## SiGe (Pmma), 2:2 superlattice
SevenNet-0 (machine-learned potential) results
G_VRH: 33.03 GPa
VRH-averaged elastic modulus E: 85.35 GPa

## Hf2LaKO6 (P4/mmm)
MACE-MPA-0+D3(BJ) (machine-learned potential) results
G_VRH: 92.15 GPa
VRH-averaged elastic modulus E: 235.8 GPa
elastic constant C11: 325.5 GPa
elastic constant C12: 84.75 GPa
elastic constant C13: 107.8 GPa
elastic constant C33: 356.3 GPa

## VGeO4 (P-421m), 2:2 superlattice
SevenNet-0 (machine-learned potential) results
G_VRH: 79.44 GPa
VRH-averaged elastic modulus E: 211.7 GPa
Poisson's ratio (Hill): 0.332
vL (polycrystal): 7.825 km s⁻¹
aggregate shear-wave velocity VS: 3.921 km s⁻¹
θD from elastic constants: 606.8 K

## Ni2RuPtSi2Ge2 (Pm), 1:1 superlattice
PET-OMat-S (machine-learned potential) results
G_VRH: 55.85 GPa
VRH-averaged elastic modulus E: 149.7 GPa
highest Γ-point phonon frequency of the simulation cell: 372.4 cm⁻¹
Poisson's ratio (Hill): 0.340
vL (polycrystal): 5.063 km s⁻¹
aggregate shear-wave velocity VS: 2.493 km s⁻¹

## B3 AlSb
PBE+D3(BJ) results
G_VRH: 29.49 GPa
VRH-averaged elastic modulus E: 74.97 GPa
elastic constant C11: 81.49 GPa
elastic constant C12: 41.13 GPa
elastic constant C44: 38.02 GPa
Poisson's ratio (Hill): 0.271
observed: shear modulus 32.5 GPa (isotropic average), Young's modulus 79.4 GPa (zincblende, isotropic polycrystal average), C11 89.39 GPa (sphalerite, 300 K, ultrasonic wave propagation), C12 44.3 GPa (300 K), C44 41.6 GPa (300 K), Poisson's ratio 0.268 (isotropic average of measured elastic constants)

## HfSSe (P3m1)
rev-vdW-DF2 results
G_VRH: 27.74 GPa
VRH-averaged elastic modulus E: 67.83 GPa
elastic constant C11: 140.1 GPa
elastic constant C12: 27.58 GPa
elastic constant C13: 11.33 GPa
elastic constant C33: 44.73 GPa

## Cr2Ti2CN3 (Cmmm), 1:1 superlattice
MACE-MPA-0 (machine-learned potential) results
G_VRH: 116.0 GPa
VRH-averaged elastic modulus E: 297.2 GPa
highest Γ-point phonon frequency of the simulation cell: 529.2 cm⁻¹
Poisson's ratio (Hill): 0.282
vL (polycrystal): 7.958 km s⁻¹
aggregate shear-wave velocity VS: 4.388 km s⁻¹

## GaAlAsSb (Pm), 1:1 superlattice
PET-OMat-S (machine-learned potential) results
G_VRH: 32.02 GPa
VRH-averaged elastic modulus E: 80.04 GPa

## FeCr (P4/nmm), 2:2 superlattice
SevenNet-0 (machine-learned potential) results
remark: not the ground state
G_VRH: 72.68 GPa
VRH-averaged elastic modulus E: 198.2 GPa
Poisson's ratio (Hill): 0.363
vL (polycrystal): 6.645 km s⁻¹
aggregate shear-wave velocity VS: 3.078 km s⁻¹
θD from elastic constants: 455.0 K

## half-Heusler NiTiGe
PET-OMat-S (machine-learned potential) results
G_VRH: 77.95 GPa
VRH-averaged elastic modulus E: 198.3 GPa
elastic constant C11: 237.9 GPa
elastic constant C12: 98.59 GPa
elastic constant C44: 84.04 GPa
highest Γ-point phonon frequency of the simulation cell: 273.8 cm⁻¹

## BaPbHfSnO6 (P4/mmm), 2 + 2 superlattice
SevenNet-0 (machine-learned potential) results
G_VRH: 82.08 GPa
VRH-averaged elastic modulus E: 208.8 GPa
elastic constant C11: 279.8 GPa
elastic constant C12: 89.37 GPa
elastic constant C13: 88.08 GPa
elastic constant C33: 284.3 GPa

## CoPtSi2 (P4mm)
PET-OMat-S (machine-learned potential) results
G_VRH: 67.70 GPa
VRH-averaged elastic modulus E: 181.6 GPa
highest Γ-point phonon frequency of the simulation cell: 388.7 cm⁻¹
Poisson's ratio (Hill): 0.341

## AgPtCuAl (P4/mmm), 1 + 1 superlattice
EAM (force field) results
G_VRH: 51.16 GPa
VRH-averaged elastic modulus E: 136.3 GPa
elastic constant C11: 188.3 GPa
elastic constant C12: 122.5 GPa
elastic constant C13: 109.6 GPa
elastic constant C33: 163.2 GPa

## MoTiSeS (P3m1)
PET-OMAD-S (machine-learned potential) results
G_VRH: 102.0 GPa
VRH-averaged elastic modulus E: 252.7 GPa
elastic constant C11: 239.2 GPa
elastic constant C12: 93.95 GPa
elastic constant C13: 120.0 GPa
elastic constant C33: 326.8 GPa

## HfCo2Ge (P4/mmm)
MACE-MPA-0 (machine-learned potential) results
G_VRH: 40.42 GPa
VRH-averaged elastic modulus E: 111.0 GPa
elastic constant C11: 165.9 GPa
elastic constant C12: 126.7 GPa
elastic constant C13: 132.7 GPa
elastic constant C33: 209.6 GPa

## WTaZr (Imma)
PET-OMAD-S (machine-learned potential) results
G_VRH: 55.20 GPa
VRH-averaged elastic modulus E: 149.9 GPa
highest Γ-point phonon frequency of the simulation cell: 348.5 cm⁻¹